Calculated properties

formula	symmetry	case	experimental value	theory	remark	result
CuPt-ordered GaP0.5As0.5	R3m, No. 160	-	-	MS0	-	volume 21.6 Å^3/atom
RhAgTe4	P2/m, No. 10	-	-	AM05	-	density of states within about 0.4 eV of the Fermi energy 0.401 states/eV per atom
Rb2AuCl	P4/mmm	-	-	DFT (PBEsol)	-	harmonic average of the effective mass of holes over crystal directions 0.364 m_e; Hill shear modulus 10.74 GPa; polycrystalline Young's modulus (Hill) 26.88 GPa; C11 31.85 GPa; C12 9.81 GPa
TaOs2In	Fm-3m	-	-	DFT (PBEsol)	-	volume 16.0 Å^3/atom
Ba3SrH6Br2	Cm, No. 8	-	-	DFT (PBEsol)	-	longitudinal acoustic velocity (polycrystalline average) 3.590 km s⁻¹; shear sound speed (polycrystalline) 2.019 km s⁻¹; θD^el 246.8 K
La2AgAuIn2Ga4	C2	-	-	DFT (PBEsol)	-	E_f -0.55 eV per atom
LuSF	P4/nmm, No. 129	-	-	GAM	-	lowest optical phonon frequency at Γ (imaginary shown as negative) 69.54 cm⁻¹; mean clamped-ion dielectric constant 5.258; polarization-averaged long-wavelength refractive index 2.293
NiPtAl2	I-4m2, No. 119	-	-	DFT (PBEsol)	-	lowest optical phonon frequency at Γ (imaginary shown as negative) 142.9 cm⁻¹
InAl4N2As3	R3m	-	-	r2SCAN meta-GGA	-	volume 18.4 Å^3/atom
NbNiSi	P4/nmm, No. 129	-	-	HSE06 hybrid DFT	doubtful: the k-mesh, or the interpolation on it, may be too coarse	density of states within about 0.4 eV of the Fermi energy 0.546 states/eV per atom
GaSb3STe5	R3m, No. 160	P = 2 GPa	-	r2SCAN meta-GGA	-	density of states within about 0.2 eV of the Fermi energy 0.120 states/eV per atom
Ba4Sr2Te5S	Cm, No. 8	-	-	r2SCAN meta-GGA	-	volume 40.0 Å^3/atom
NaCaCdInBr6	R3, No. 146	-	-	HSE06 hybrid DFT	-	E_f -1.46 eV per atom
La2Ir2Cu	Immm	-	-	r2SCAN meta-GGA	-	density of states within about 0.2 eV of the Fermi energy 0.578 states/eV per atom; free-carrier plasma energy averaged over all directions 4.052 eV; directionally averaged resistivity–mean free path product 15.72 10⁻¹⁶ Ω m²
AlGa3P4	P3m1	-	-	PET-OMat-S (machine-learned potential)	without LO-TO splitting	highest-frequency Γ mode without LO–TO splitting 433 cm⁻¹
AsTe3	P4/mmm	-	-	DFT (PBEsol)	without LO-TO splitting	highest-frequency Γ mode without LO–TO splitting 170 cm⁻¹
ordered Zr0.5Ti0.5Zn2	F-43m, No. 216	(001) in-plane biaxial strain of +0.75%	-	DFT (PBEsol)	-	lowest optical phonon frequency at Γ (imaginary shown as negative) 100.7 cm⁻¹
Be2Zn3S4Se	I-4m2, No. 119	-	-	evGW0@r2SCAN	-	calculated direct band gap 4.334 eV
1T-ZrTe2	-	[1-100] axis strained uniaxially by +3%	unstrained ZrTe2 (CdI2 type, P-3m1): a = 3.952 Å; unstrained ZrTe2 (P-3m1): density = 6.38 g/cm³	r2SCAN+D3(BJ)	-	lattice parameter a 4.070 Å; length of lattice vector c 6.662 Å; mass per unit volume 6.129 g/cm^3; mean distance to the closest neighbouring atom 2.904 Å; distance from zirconium to the closest atom in its first coordination shell 2.904 Å; longest Zr bond length in the first coordination shell 2.926 Å
Cd2GeSiAs4	I-42m, No. 121	-	-	r2SCAN meta-GGA	-	lowest optical phonon frequency at Γ (imaginary shown as negative) 49.06 cm⁻¹
CsRb2Ir3Te6	Cm	-	-	HSE06 hybrid DFT	-	E_f -0.68 eV per atom
Rb2PoI6	I4/m, No. 87	-	-	HSE06 hybrid DFT	-	calculated Eg 2.44 eV
Sr2N2Cl	C2/c, No. 15	-	-	HSE06 hybrid DFT	-	lowest optical phonon frequency at Γ (imaginary shown as negative) 83.83 cm⁻¹
Y3ScC2Te2	P3m1, No. 156	-	-	optB88-vdW	-	volume 21.3 Å^3/atom
Ba4H4IBr3	I4mm, No. 107	-	-	DFT (PBEsol)	without LO-TO splitting	highest-frequency Γ mode without LO–TO splitting 844 cm⁻¹
L12 NbIr3	-	(001) in-plane biaxial strain of +0.75%	unstrained NbIr3 (Pm-3m): volume = 14.75 Å³/atom (diffraction)	HSE06 hybrid DFT	-	volume 14.7 Å^3/atom
Sr2Cu2ZnO2S2	I4/mmm, No. 139	-	band gap = 2.5 eV	DFT (PBEsol)	-	calculated Eg 0.74 eV
SrMgAg2In2	P-3m1, No. 164	shear strain of +1.5% between the [1-100] and [0001] directions	-	r2SCAN meta-GGA	-	density of states within about 0.2 eV of the Fermi energy 0.395 states/eV per atom; total energy per atom referenced to zero strain 0.286 meV/atom; stress in shear 0.254 GPa
Ag3VS3Se	R3m, No. 160	-	-	DFT (PBEsol)	-	lowest optical phonon frequency at Γ (imaginary shown as negative) 44.06 cm⁻¹
K2CaCdSb2	P-4m2, No. 115	-	-	AM05	-	lowest optical phonon frequency at Γ (imaginary shown as negative) 70.28 cm⁻¹
trigonal Se	-	[1-100] axis strained by +1.5%, remaining dimensions unchanged	unstrained Se (trigonal selenium, P3121): highest zone-centre phonon = 237 cm⁻¹ (single crystal, A1, Raman)	r2SCAN+D3(BJ)	doubtful: it relaxed to a cell whose proportions differ from the given one's by over 8%; without LO-TO splitting	highest-frequency Γ mode without LO–TO splitting 237 cm⁻¹
Ba3SrZnCd	Amm2	-	-	PET-MAD-S 1.6 (machine-learned potential)	-	shear sound speed (polycrystalline) 1.488 km s⁻¹; θD^el 139.7 K